{"compound": "orthorhombic tin dioxide", "space_group": "Ibam", "system": "at 6 GPa", "method": "LDA", "calculated smallest direct gap [eV]": 0.748, "experiment": "SnO2 (P42/mnm) at ambient pressure: band gap 3.5 eV (approximate)"}
{"compound": "monoclinic Al2As2GaInSb2", "space_group": "Pm", "method": "HISS", "calculated smallest direct gap [eV]": 1.000}
{"compound": "rhombohedral CaFHO", "space_group": "R3m", "method": "HSE06", "calculated smallest direct gap [eV]": 6.758}
{"compound": "rhombohedral MgO7Zn6", "space_group": "R3m", "method": "HSE06", "calculated smallest direct gap [eV]": 2.596}
{"compound": "tetragonal Ge2Si", "space_group": "I-4m2", "system": "+1.5% [001]/[110] shear strain", "method": "GLLB-SC", "calculated smallest direct gap [eV]": 0.779}
{"compound": "1T-SnSe2", "space_group": "P-3m1", "system": "+1.5% biaxial strain in the (0001) plane", "method": "LDA+SOC", "calculated smallest direct gap [eV]": 0.492, "experiment": "unstrained SnSe2 (P-3m1): smallest direct gap 1.62 eV (optical measurement)"}
{"compound": "tetragonal AgCsMgTe2", "space_group": "I-4m2", "system": "fixed CsAgCdTe2 cell", "method": "HSE06", "calculated smallest direct gap [eV]": 2.458}
{"compound": "trigonal PdS8SrV2", "space_group": "P-3", "method": "LDA+U", "calculated smallest direct gap [eV]": 0.588}
{"compound": "monoclinic CdHgMg2Se5Zn", "space_group": "Cm", "system": "fixed Mg2CdHgZnS5 cell", "method": "optB88-vdW", "calculated smallest direct gap [eV]": 1.336}
{"compound": "rhombohedral barium metaplumbate", "space_group": "R-3", "method": "r2SCAN+rVV10", "calculated smallest direct gap [eV]": 2.240}
{"compound": "BSe", "space_group": "R-3m", "method": "r2SCAN+D4", "remark": "doubtful: the cell may not be fully relaxed", "calculated smallest direct gap [eV]": 3.277}
{"compound": "Cs3CdH5", "space_group": "I4/mcm", "method": "HSE06", "calculated smallest direct gap [eV]": 3.645}
{"compound": "ScAlN2", "space_group": "I41/amd", "system": "+0.75% biaxial strain in the (001) plane", "method": "PBE0", "calculated smallest direct gap [eV]": 2.850}
{"compound": "Mg2Pb3S5", "space_group": "R-3m", "system": "-1% uniaxial strain along [1-100]", "method": "HSE06", "calculated smallest direct gap [eV]": 1.402, "energy relative to the unstrained cell [meV/atom]": 0.511, "uniaxial stress, positive in tension [GPa]": -0.717}
{"compound": "In2O3", "space_group": "R-3", "system": "+0.75% shear strain between [11-20] and [1-100]", "method": "r2SCAN+D4", "calculated smallest direct gap [eV]": 1.819, "experiment": "unstrained In2O3 (cubic, Ia-3): band gap 2.8 eV"}
{"compound": "orthorhombic ordered Mg0.75Zn0.25O", "space_group": "Cmmm", "system": "at 4 GPa", "method": "HSE06", "calculated smallest direct gap [eV]": 5.527}
{"compound": "AuS", "space_group": "C2/m", "system": "-2.25% biaxial strain in the (100) plane", "method": "HSE06+D3", "remark": "doubtful", "calculated smallest direct gap [eV]": 2.322}
{"compound": "YLuV2O8", "space_group": "I-4", "system": "on the lattice of LuInV2O8", "method": "DD-RSH-CAM", "calculated smallest direct gap [eV]": 5.481}
{"compound": "Ga3AlPAs3", "space_group": "Amm2", "system": "+1.5% biaxial strain in the (001) plane, other dimensions held", "method": "HSE06", "calculated smallest direct gap [eV]": 1.489, "energy relative to the unstrained cell [meV/atom]": 5.327, "mean in-plane stress, positive in tension [GPa]": 2.470}
{"compound": "hexagonal AlKSi", "space_group": "P-6m2", "method": "r2SCAN+D4", "calculated smallest direct gap [eV]": 0.853}
{"compound": "Li5CuO4", "space_group": "C2/m", "system": "-1.5% biaxial strain in the (100) plane", "method": "sX-LDA", "calculated smallest direct gap [eV]": 3.365}
{"compound": "orthorhombic AsGa3InPSb2", "space_group": "Pmm2", "system": "-1% uniaxial deformation along [001]", "method": "HSE06", "calculated smallest direct gap [eV]": 0.512, "energy relative to the unstrained cell [meV/atom]": 0.578, "uniaxial stress, positive in tension [GPa]": -0.691}
{"compound": "tetragonal AgGa2LiS4", "space_group": "I-42m", "system": "-1.2% (001) biaxial strain", "method": "HSE06", "calculated smallest direct gap [eV]": 2.664, "energy relative to the unstrained cell [meV/atom]": 1.745, "mean in-plane stress, positive in tension [GPa]": -1.139}
{"compound": "InAlP2", "space_group": "Pmm2", "method": "HSE06", "calculated smallest direct gap [eV]": 2.194, "experiment": "Al0.5In0.5P (alloy, F-43m): smallest direct gap 2.69 eV (film, 5 K)"}
{"compound": "BaSi6N8O", "space_group": "Imm2", "system": "-3.6% biaxial strain in the (001) plane", "method": "PBEsol", "calculated smallest direct gap [eV]": 4.350}
{"compound": "orthorhombic ordered Mg0.8Zn0.2O", "space_group": "Immm", "system": "at 4 GPa", "method": "PBEsol", "calculated smallest direct gap [eV]": 3.673}
{"compound": "tetragonal BeHgS2", "space_group": "P-4m2", "system": "-0.75% uniaxial deformation along [001]", "method": "HSE06", "calculated smallest direct gap [eV]": 2.014}
{"compound": "anti-ReO3 copper nitride", "system": "+2.4% (110) biaxial strain", "method": "HISS", "calculated smallest direct gap [eV]": 1.917, "energy relative to the unstrained cell [meV/atom]": 8.258, "mean in-plane stress, positive in tension [GPa]": 3.901, "experiment": "Cu3N (Pm-3m): smallest direct gap 2.15 eV (film, deposited in pure N2 at 5.0 Pa, Tauc plot)"}
{"compound": "Ba3Lu4O9", "space_group": "R3", "system": "+2.4% biaxial strain in the (10-10) plane, other dimensions held", "method": "HSE06", "calculated smallest direct gap [eV]": 4.806, "experiment": "unstrained Ba3Lu4O9 (R3): band gap 5.64 eV (powder, diffuse reflectance)"}
{"compound": "monoclinic AsGa2S3Sc", "space_group": "Cm", "method": "r2SCAN", "calculated smallest direct gap [eV]": 1.277}
{"compound": "LaTe2", "space_group": "C2/m", "method": "RS-DDH", "calculated smallest direct gap [eV]": 1.335}
{"compound": "thortveitite-type Sc2Ge2O7", "space_group": "C2/m", "system": "+3% biaxial strain in the (100) plane", "method": "HSE06", "calculated smallest direct gap [eV]": 6.104}